Computed values

PET-OMat-S (machine-learned potential) predicts that InN (space group F-43m) (-1.5% uniaxial strain along [110]) (remark: without LO-TO splitting) has a highest Γ-point phonon frequency of 443 1/cm. In the lab, InN (F-43m) shows a highest zone-centre phonon of 457 cm⁻¹ (film, Raman scattering).